{"formula": "Na4PNCl2", "sg": "P3m1", "xc": "PET-MAD-S 1.6 (machine-learned potential)", "heat of formation [eV atom⁻¹]": -1.1}
{"formula": "KLaZr2O6", "sg": "No. 123", "case": "external pressure of 2.5 GPa", "xc": "GGA-PBEsol", "volume change [%]": -1.446}
{"formula": "TaWC2", "sg": "No. 123", "case": "-1.5% equibiaxial strain in (001)", "xc": "GGA-PBEsol", "average volume per atom [Å³ per atom]": 10}
{"formula": "Mg4HfTiO8", "sg": "No. 17", "xc": "SevenNet-0 (machine-learned potential)", "lowest optical phonon frequency at Γ (imaginary shown as negative) [1/cm]": 90.00}
{"formula": "MnVNP", "sg": "No. 9", "xc": "MACE-MPA-0 (machine-learned potential)", "lowest optical phonon frequency at Γ (imaginary shown as negative) [1/cm]": 65.02}
{"formula": "δ-TiN", "experimental value": "volume = 9.51 Å³/atom (diffraction)", "xc": "GGA-PBE", "average volume per atom [Å³ per atom]": 10}
{"formula": "ZrSi3C2Ge2", "sg": "No. 156", "case": "external pressure of 10 GPa", "xc": "GGA-PBEsol", "average volume per atom [Å³ per atom]": 14}
{"formula": "RuAg", "sg": "No. 65", "xc": "LAK", "near-Fermi-level density of states (DOS, window half-width ≈ 0.2 eV) [states/eV per atom]": 0.587, "mean Fermi speed [10⁵ m/s]": 6.846, "spin polarization ratio near the Fermi energy [%]": -21.84, "highest spin magnetic moment among all atomic sites [μB]": 1.505}
{"formula": "NaFeO2", "sg": "No. 12", "case": "+1% equibiaxial strain in (001)", "experimental value": "unstrained NaFeO2 (β, Pna21): ordered moment = 4.2 μB (for Fe, 290 K)", "xc": "PBEsol+U", "highest spin magnetic moment among all atomic sites [μB]": 4.135}
{"formula": "cubic perovskite CaSnO3", "sg": "Pm-3m", "experimental value": "CaSnO3 (Pnma): shear modulus = 89.3 GPa (powder, ultrasonic interferometry)", "xc": "MACE-MPA-0 (machine-learned potential)", "Hill shear modulus [GPa]": 83.09, "polycrystalline Young's modulus (Hill) [GPa]": 210.4, "elastic stiffness c11 [GPa]": 288.9, "elastic stiffness c12 [GPa]": 80.50, "elastic stiffness c44 [GPa]": 71.38, "Hill-averaged Poisson ratio": 0.266}
{"formula": "B2PN", "sg": "No. 115", "xc": "GGA-PBE", "elastic stiffness c13 [GPa]": 108.0, "elastic stiffness c33 [GPa]": 491.4, "elastic stiffness c44 [GPa]": 237.7}
{"formula": "NiFe", "sg": "Pm-3m", "xc": "EAM (force field)", "structural energy difference relative to the C2/m form [meV/atom]": -6.85}